First-principles data

Crystal  Space group  Case  Functional  Result  experiment
bromargyrite (AgBr)  -  at 3 GPa  r2SCAN  m.p. 728.6 K  AgBr (bromargyrite, Fm-3m) at ambient pressure: melting point 430 °C
ellisite (AsS3Tl3)  -  -  r2SCAN  m.p. 698.7 K  melting point 295 °C (incongruent, decomposes on fusion, freezing-point curves)
Ag2CdSnSe4  I-42m  -  PBEsol  m.p. 657.3 K  Ag2CdSnSe4 (orthorhombic, Cmc21): melting point 635 °C (incongruent)
NaCl-type BaS  -  -  r2SCAN  m.p. 2323 K  melting point 2502 K
rock salt BrCs  Fm-3m  -  r2SCAN  m.p. 787.9 K  BrCs (simple cubic, Pm-3m): melting point 636 °C
B2 CsI  -  -  r2SCAN  m.p. 681.1 K  melting point 621 °C, or 894 K (simple cubic)
B1 ClNa  -  -  r2SCAN  m.p. 1027 K  melting point 801 °C, or 1074 K (approximate)
rock-salt PbSe  Fm-3m  -  PBEsol  m.p. 1277 K  melting point 1065 °C (maximum melting point)
antifluorite Mg2Pb  -  -  r2SCAN  m.p. 879.5 K  melting point 550 °C (cubic)
rhombohedral Sb  R-3m  at 3 GPa  PBEsol  m.p. 757.2 K  Sb (rhombohedral, R-3m) at ambient pressure: melting point 904 K
rock-salt RbI  Fm-3m  -  r2SCAN  m.p. 826.0 K  melting point 913 K (NaCl structure)
rock salt SeSr  Fm-3m  at 8 GPa  r2SCAN  m.p. 3343 K  SeSr (Fm-3m) at ambient pressure: melting point 1873 K (phase diagram)
BrIn  Cmcm  at 1.5 GPa  r2SCAN  m.p. 568.6 K  BrIn (orthorhombic, Cmcm) at ambient pressure: melting point 563.15 K
diamond-cubic Ge  -  -  r2SCAN  m.p. 1350 K  melting point 1210 K (handbook value)
sphalerite (SZn)  -  -  r2SCAN  m.p. 1841 K  SZn (wurtzite, P63mc): melting point 2103 K
B1 ClLi  -  -  r2SCAN  m.p. 807.4 K  melting point 605 °C (NaCl structure)
INa  Fm-3m  at 1.5 GPa  r2SCAN  m.p. 1187 K  INa (Fm-3m) at ambient pressure: melting point 661.8 °C, or 934.9 K
antifluorite Mg2Sn  -  at 6 GPa  r2SCAN  m.p. 981.1 K  Mg2Sn (cubic, Fm-3m) at ambient pressure: melting point 778 °C
rock-salt RbCl  Fm-3m  at 1 GPa  r2SCAN  m.p. 1068 K  RbCl (NaCl structure, Fm-3m) at ambient pressure: melting point 990 K
rock salt BaTe  Fm-3m  -  r2SCAN  m.p. 2121 K  melting point 1510 °C, or 1783 K
rutile F2Mg  P4_2/mnm  -  r2SCAN  m.p. 1549 K  melting point 1528 K
zinc blende TeZn  -  -  r2SCAN  m.p. 1462 K  melting point 1568 K (handbook value)
cubic Rb2Se  -  -  PBEsol  m.p. 924.1 K  melting point 1006 K (quoted from Perry and Phillips)
C15 CaPd2  Fd-3m  -  r2SCAN  m.p. 1509 K; polycrystalline Poisson's ratio ν (Hill average) 0.330; longitudinal sound speed in the polycrystalline material 4.619 km/s; polycrystalline transverse sound velocity 2.328 km/s; Debye characteristic temperature from elastic data 291.9 K  melting point 1573 K
CdP2  I4_122  -  r2SCAN  m.p. 1074 K  CdP2 (β, tetragonal): melting point 1057 K
stannite CdCu2Se4Sn  -  -  PBEsol  m.p. 743.6 K  melting point 1063 K
cubic ILi  -  at 3 GPa  r2SCAN  m.p. 1266 K  ILi (cubic, Fm-3m) at ambient pressure: melting point 469 °C
cubic Laves phase Mo2Zr  -  -  PBEsol  m.p. 2121 K; polycrystalline Poisson's ratio ν (Hill average) 0.365; longitudinal sound speed in the polycrystalline material 5.670 km/s; polycrystalline transverse sound velocity 2.610 km/s; Debye characteristic temperature from elastic data 335.1 K  melting point 1880 °C, or 2153 K (C15 MgCu2 type, incongruent), longitudinal speed of sound 5.73 km/s (on a polycrystal), transverse speed of sound 2762 m/s, or 2.762 km/s (C15 Laves, polycrystal, 0.7% porosity, sample contains 5% Mo, pulse-echo ultrasound)
B20 PtAl  P213  -  r2SCAN  m.p. 1721 K  melting point 1827 K
chalcopyrite GaLiTe2  I-42d  -  r2SCAN  m.p. 912.3 K  melting point 940 K (conventional and high-speed thermal analysis with static tensimetry)